DFT results

| compound | space group | system | measured | theory | remark | result |
|---|---|---|---|---|---|---|
| Cd3GaN | Pm-3m | - | - | PBEsol | - | N(E) within ~0.2 eV of E_F 0.596 states/eV per atom |
| Sn | P63/mmc | - | Sn (I41/amd): Young's modulus = 50 GPa; Sn (tetragonal, I41/amd): shear modulus = 20.4 GPa (polycrystal) | PBEsol | - | N(E) within ~0.2 eV of E_F 0.050 states/eV per atom; arithmetic mean of the Voigt and Reuss shear moduli 22.41 GPa; Hill-averaged Young's modulus 57.13 GPa; C11 74.73 GPa; C12 29.65 GPa; C13 22.29 GPa |
| Sn2FeNbO6 | P4/mmm | - | - | r2SCAN | - | N(E) within ~0.2 eV of E_F 0.107 states/eV per atom; spin polarisation of the electronic states near the Fermi level -27.95 %; largest on-site spin moment 3.982 Bohr magnetons |
| TiNbAl4 | Amm2 | - | - | r2SCAN | - | N(E) within ~0.2 eV of E_F 0.380 states/eV per atom |
| LiBi | P4/mmm | - | - | WC | - | N(E) within ~0.2 eV of E_F 0.325 states/eV per atom; average band velocity magnitude at E_F 13.01 10⁵ m/s |
| Ni4SiGe3 | Pm | -2.25% biaxial strain in the (010) plane | - | PBEsol | - | N(E) within ~0.2 eV of E_F 0.263 states/eV per atom; E(ε) − E(0) 6.477 meV atom⁻¹; average in-plane stress (tensile positive) -3.530 GPa |
| BiSb3Te6 | Cm | ε_biax = +3% in the (100) plane | - | LDA | doubtful | N(E) within ~0.2 eV of E_F 0.062 states/eV per atom |
| BiSb | P4/mmm | initial space group P4/mmm | - | WC | - | N(E) within ~0.2 eV of E_F 0.579 states/eV per atom |
| NaYBi6 | P4/mmm | 3 GPa | - | PBE | - | N(E) within ~0.2 eV of E_F 0.453 states/eV per atom |
| Li2NiFeO4 | I-4m2 | - | - | PBEsol | - | N(E) within ~0.2 eV of E_F 0.529 states/eV per atom; spin polarisation of the electronic states near the Fermi level -37.00 %; largest on-site spin moment 2.957 Bohr magnetons |
| InGaO2 | P4mm | - | - | rev-vdW-DF2 | - | N(E) within ~0.2 eV of E_F 0.228 states/eV per atom |
| Ti2IrPdSi4 | Pm | - | - | PBE | - | N(E) within ~0.2 eV of E_F 0.562 states/eV per atom |
| LaPd2 | P6/mmm | -2% biaxial strain in the (0001) plane | - | PBEsol | - | N(E) within ~0.2 eV of E_F 0.679 states/eV per atom; average band velocity magnitude at E_F 3.910 10⁵ m/s; average in-plane stress (tensile positive) -4.136 GPa |
| NbTi2Si6 | C222 | - | - | PBEsol | - | N(E) within ~0.2 eV of E_F 0.306 states/eV per atom |
| IrCuAl3 | P3m1 | ε_biax = -3.6% in the (10-10) plane | - | LAK | - | N(E) within ~0.2 eV of E_F 0.199 states/eV per atom |
| γ-TiAl | P4/mmm | - | - | r2SCAN | - | N(E) within ~0.2 eV of E_F 0.796 states/eV per atom |